Simulation summary

Formula; Space group; Theory; Magnetization M [μB per atom]; lab value
Co2P; Pnma; DFT-r2SCAN; 0.00; -
CrPuO3; Pnma; DFT-r2SCAN; 0.00; -
CoVSe2; P-4m2; r2SCAN+rVV10; 0.00; -
NaAg2TcF8; P2/m; r2SCAN+rVV10; 0.00; -
La4Co3MnO12; P-1; DFT-r2SCAN; 0.50; -
NASICON-type MnTi4(PO4)6; -; r2SCAN+U; 0.14; -
allabogdanite (Fe2P); -; DFT-r2SCAN; 1.02; Fe2P (hexagonal Fe2P type, P-62m): saturation moment per atom 0.9567 μB (magnetisation)
CrP; Pnma; DFT-r2SCAN; 0.00; -
MnTe2; P-3m1; r2SCAN+rVV10; 1.05; -
Sr2Ti2Sb2OF2; I4/mmm; DFT-r2SCAN; 0.00; -
Y5Mn2Te2; Cmcm; r2SCAN+rVV10; 0.00; -
thortveitite-type Mn2As2O7; -; r2SCAN+U; 0.00; -
NaMn3Br8; C2/m; r2SCAN+U+rVV10; 1.17; -
SrCuF4; I4/mcm; DFT-r2SCAN; 0.00; -
thallium molybdenum purple bronze (TlMo6O17); -; r2SCAN+U; 0.00; -
Cr2O5; Cmcm; r2SCAN+U+rVV10; 0.00; -
Ca3Cu2O4I2; I4/mmm; r2SCAN+rVV10; 0.00; -
Ba3InRu2O9; P63/mmc; DFT-r2SCAN; 0.00; -
Ba2La2Co4O11; P2/m; r2SCAN+U; 0.00; -
Fe5O7; C2/m; DFT-r2SCAN; 0.00; -
BaV6O11; P63/mmc; DFT-r2SCAN; 0.56; -
Mo4O11; Cc; r2SCAN+U; 0.03; -
InCrTe4; C2/m; r2SCAN+rVV10; 0.00; -
Ba4Ru3O10; Cmce; DFT-r2SCAN; 0.00; -